Computed values

Q: What does PET-MAD-S 1.6 (machine-learned potential) give for trigonal Mg4S2SeTe [P3m1]?
A: The volume is 26.1 A^3/atom.

Q: What does r²SCAN give for the (100) orthorhombic InI surface [Cmcm] (7.1 Å film)?
A: The electron affinity (EA) is 3.41 eV.

Q: What does GGA-PBEsol give for a neutral Ga interstitial in GaAl11 [Amm2] (36-atom cell)?
A: The largest displacement of a host atom is 0.664 Å.

Q: What does r²SCAN give for delta′-NbN [P63/mmc]?
A: The N(E) within ~0.4 eV of EF is 0.192 states/eV per atom.

Task: estimate the PET-MAD-S 1.6 (machine-learned potential) result for orthorhombic Nb2VSn [Ama2].
Answer: heat of formation -0.15 eV atom⁻¹

Q: What does GGA-PBE give for the (110) surface of NaLaS2 [I41/amd] (4.1 Å film)?
A: The calculated band gap is 3.00 eV.

Q: What does GGA-PBE give for orthorhombic KRb3NiHgO4 [Amm2]?
A: The magnetic moment per atom is 0.20 μ_B/atom.

Q: What does rSCAN give for substitutional La on the Ba site (La_{Ba}) in tetragonal BaCuRuAs2 [I-4m2] (1 in 5) (remark: doubtful: the average over energy may be far from the value at the Fermi level itself, and can even change the other way)?
A: The N(E) within ~0.4 eV of EF is 0.741 states/eV per atom.

Task: estimate the GGA-PBE result for a (100)-oriented film of HfO2 (about 10 Å thick).
Answer: lattice parameter a 3.224 Å, b 4.860 Å, nearest-neighbor distance averaged over all atoms 2.008 Å and vertical distance between the top and bottom atoms 9.267 Å

Task: estimate the GGA-PBE result for the (100) monoclinic Ta2NbC3 surface [C2/m] (13.3 Å film) (remark: doubtful: it includes the strain energy of another functional's geometry).
Answer: surface energy 1.54 J/m2

Q: What does optB88-vdW give for a neutral missing Se atom (v_{Se}) (site 1 of 5) in trigonal Pt3SSe5 [P3m1] (36-atom cell, from the pure elements) (remark: doubtful: it includes the strain energy of another functional's geometry)?
A: The energy of formation is 1.63 eV.

Task: estimate the GGA-PBEsol result for the (100) tetragonal BaCuTeF surface [P4/nmm] (8.6 Å film) (remark: doubtful: it includes the strain energy of another functional's geometry).
Answer: surface energy 0.37 J/m2

Task: estimate the HSE06@PBE result for GeSiO4 [Cmmm].
Answer: calculated largest energy gap near the Fermi level 5.070 eV and calculated highest occupied to lowest unoccupied eigenvalue gap 5.070 eV

Q: What does r²SCAN give for a neutral missing Zn atom (v_{Zn}) in monoclinic Cd3HgZnSe5 [Cm] (40-atom cell)?
A: The mean outward relaxation of the nearest neighbours around the defect is -0.088 Å and the largest displacement of a host atom is 0.373 Å.

Task: estimate the GGA-PBEsol result for a neutral missing Al atom (v_{Al}) in trigonal Ga5AlAs6 [P3m1] (48-atom cell) (remark: doubtful: the moment doesn't fit the electron count, so bands are partly filled on this k-mesh).
Answer: total spin magnetic moment of the cell 0.558 μ_B and maximum atom-resolved spin moment 0.065 μ_B

Task: estimate the r²SCAN result for the (111) cubic HfIr3 surface [Pm-3m] (9.1 Å film) (remark: doubtful: it includes the strain energy of another functional's geometry).
Answer: surface energy 2.69 J/m2

Task: estimate the GGA-PBEsol result for the (10-10) trigonal AuCuSn2 surface [P-3m1] (11.0 Å film).
Answer: surface energy 0.82 J/m2

Q: What does DFT-LDA give for the (10-10) hexagonal Ge3Si surface [P63mc] (13.9 Å film, hydrogen-capped)?
A: The ionization potential (IP) is 4.47 eV.

Q: What does GGA-PBEsol give for tetragonal Cd2Sn2Hg4Te7S [I4/mmm]?
A: The crystal density is 8.360 g/cm³, the nearest-neighbor distance averaged over all atoms is 2.926 Å, the lattice parameter a is 6.012 Å, the c is 24.07 Å, the Te–neighbour distance averaged over the 6 closest atoms is 3.023 Å and the S–neighbour distance averaged over the 6 closest atoms is 2.907 Å.

Q: What does r²SCAN give for orthorhombic Li2Ga [Cmcm]?
A: The N(E) within ~0.4 eV of EF is 0.231 states/eV per atom.

Task: estimate the PET-OMAD-S (machine-learned potential) result for monoclinic Sc5InN6 [C2/m].
Answer: heat of formation -1.70 eV atom⁻¹

Q: What does DFT-LDA give for a neutral S antisite on the W site (S_{W}) in a sheet of WS2 (36-atom cell)?
A: The vertical distance between the top and bottom atoms is 3.142 Å, the mean outward relaxation of the nearest neighbours around the defect is 0.043 Å and the largest displacement of a host atom is 0.093 Å.

Q: What does GGA-PBE give for orthorhombic HfZrTiCN2 [Amm2]?
A: The heat of formation is -1.48 eV atom⁻¹.

Q: What does GGA-PBE give for ScTaO4 [I41md]?
A: The conduction-band effective mass is 0.91 mₑ.

Q: What does PET-OMat-S (machine-learned potential) give for rhombohedral YAgAu3In [R3m]?
A: The heat of formation is -0.44 eV atom⁻¹.

Task: estimate the DFT-LDA result for monoclinic Sn3Si2Ge11 [Pm].
Answer: volume 23.5 A^3/atom

Task: estimate the DFT-LDA result for tetragonal CaRuO3 [I4/mcm].
Answer: magnetic moment per atom 0.06 μ_B/atom

Task: estimate the PET-OMAD-S (machine-learned potential) result for monoclinic W3Mo2Si10 [C2/m].
Answer: heat of formation -0.51 eV atom⁻¹

Q: What does GGA-PBEsol give for the (11-20) hexagonal Nb3VN4 surface [P-6m2] (4.4 Å film)?
A: The nearest-neighbor distance averaged over all atoms is 1.975 Å, the film thickness t from the outermost nuclear positions is 2.861 Å and the separation of the closest pair of atoms is 1.888 Å.

Task: estimate the PET-OMat-S (machine-learned potential) result for orthorhombic CrTaO4 [Cmmm].
Answer: B0 205 GPa
In experiments on CrTaO4 (alloy, P42/mnm), the bulk modulus is 181 GPa.

Q: What does r2SCAN+rVV10 give for the (11-20) rhombohedral LiOsO3 surface [R-3c] (5.1 Å film)?
A: The surface energy is 1.62 J/m2.

Task: estimate the MACE-MPA-0 (machine-learned potential) result for substitutional As on the Te site (As_{Te}) (site 1 of 2) in monoclinic Pb5SSe2Te2 [Cm] (1 in 6).
Answer: substitutional energy 1.21 eV